Simulation summary

We ran DFT-LDA on rock-salt InN (#225) and found that its mean density of states in a window of roughly ±0.2 eV centred on E_F is 0.036 states/eV per atom.

When HfZr2MoO8 (#115) is calculated with SevenNet-0 (machine-learned potential) (remark: without LO-TO splitting), the highest phonon wavenumber at q = 0 (without LO–TO splitting) is 621 cm^-1.

When 1T-HfS2 (P-3m1) (-1% uniaxial strain along [1-100]) is calculated with r2SCAN+D3(BJ)-ATM, the average volume per atom is 22 A^3/atom.

We ran DFT (r2SCAN) on LaMg (#221) (in the LaZn lattice) and found that its mean density of states in a window of roughly ±0.2 eV centred on E_F is 0.827 states/eV per atom and its mean Fermi speed is 4.757 10⁵ m/s.

When Ag2As2S3Te3 (#8) is calculated with LAK (remark: doubtful: it includes the strain energy of another functional's geometry), the formation energy from the elements is 0.0 eV/atom.

We ran DFT (r2SCAN) on rhombohedral CrCl3 (#148) and found that its calculated bandgap is 2.4 eV. Experiment gives it an optical gap of 1.76 eV (single crystal, low-temperature absorbance).

When SiO2 (#141) is calculated with DFT-LDA, the average volume per atom is 9 A^3/atom. Measurements on SiO2 (P3121) find a volume of 12.58 Å³/atom (diffraction).

When bcc Fe is calculated with SevenNet-0 (machine-learned potential), the B_0 is 96 GPa. Measurements on it find a bulk modulus of 168 GPa (bcc).

When cubic perovskite CaSnO3 (#221) (at 10 gigapascals) is calculated with PW91, the average volume per atom is 13 A^3/atom. In experiments on CaSnO3 (Pm-3m) at ambient pressure, the volume is 10.97 Å³/atom (diffraction).

We ran HSEsol on TiVI6 (P-31m) and found that its maximum local spin moment is 2.436 μ_B.

We ran MACE-MPA-0 (machine-learned potential) on Mg2Zn2S3Se (P3m1) (+2.4% biaxial strain in the (10-10) plane, other dimensions held) and found that its ΔE vs. the undeformed cell is 10.22 meV atom⁻¹ and its mean biaxial stress (tension positive) is 2.847 GPa.

When CuGaPCl (#24) is calculated with GLLB-SC (remark: doubtful), the electron band mass is 0.23 m₀.